{"formula": "ZrO2", "sg": "Pca21", "case": "-3.6% biaxial strain in the (100) plane", "observed": "unstrained ZrO2 (Pca21): volume 11.28 Å³/atom (diffraction)", "xc": "rigid-ion Morse (force field)", "average volume per atom [Å3/atom]": 10.9}
{"formula": "ordered AlSe0.75S0.25", "sg": "#156", "xc": "r²SCAN+D3(BJ)", "reciprocal of the direction-averaged inverse hole effective mass [m_0]": 0.546}
{"formula": "PtNiAl2", "sg": "#4", "case": "-1.6% (010) biaxial strain", "xc": "SCAN", "average volume per atom [Å3/atom]": 12.8}
{"formula": "3C-SiC", "observed": "volume 10.35 Å³/atom (diffraction)", "xc": "PBE+D3(BJ)", "average volume per atom [Å3/atom]": 10.3}
{"formula": "Mg3CdS4", "sg": "P-43m", "xc": "PET-OMat-S (machine-learned potential)", "average volume per atom [Å3/atom]": 23.8}
{"formula": "Pb3Sn2CdS6", "sg": "#99", "case": "under 0.5 GPa", "xc": "DFT-r2SCAN", "cell length a [angstrom]": 4.140, "unit cell dimension c [angstrom]": 17.50, "density [g/cm^3]": 6.446, "average nearest-neighbor distance ⟨d_NN⟩ [angstrom]": 2.752, "mean Cd-site bond distance (CN = 2) [angstrom]": 2.646}
{"formula": "ordered NiGa0.5Al0.5", "sg": "#123", "case": "-1% (110) biaxial strain", "xc": "DFT-PBE", "cell length a [angstrom]": 4.103, "unit cell dimension c [angstrom]": 2.898, "density [g/cm^3]": 7.288, "average nearest-neighbor distance ⟨d_NN⟩ [angstrom]": 2.512, "min. Ga–1NN distance [angstrom]": 2.512, "d_max from Ga to its first coordination shell [angstrom]": 2.512}
{"formula": "SrCuZnGe2", "sg": "#119", "case": "+1.5% (001) biaxial strain", "xc": "PET-MAD-S 1.6 (machine-learned potential)", "strain energy [meV per atom]": 3.291, "average in-plane stress (σ_xx + σ_yy)/2 (tensile > 0) [GPa]": 1.819}
{"formula": "AgPd6AuSn4", "sg": "C2/m", "case": "+2% biaxial strain in the (001) plane", "xc": "DFT-PBEsol", "d_max from Ag to its first coordination shell [angstrom]": 3.164, "strain along the (001) plane normal [%]": -3.022}
{"formula": "Zr5Ge3", "sg": "P63/mcm", "xc": "DFT-PBEsol", "average volume per atom [Å3/atom]": 19.3}
{"formula": "CuPt-ordered GaP0.5As0.5", "case": "+0.75% (11-20) biaxial strain", "xc": "GFN1-xTB (tight binding)", "strain energy [meV per atom]": 1.001, "average in-plane stress (σ_xx + σ_yy)/2 (tensile > 0) [GPa]": 0.930}
{"formula": "zinc-blende CdS", "sg": "F-43m", "case": "+1.5% biaxial strain in the (111) plane, other dimensions held", "observed": "unstrained CdS (P63mc): static permittivity 9.53 (compressional-mode transducer orientation)", "xc": "DFT-PBEsol", "remark": "doubtful", "total (electronic + ionic) dielectric constant": 10.4}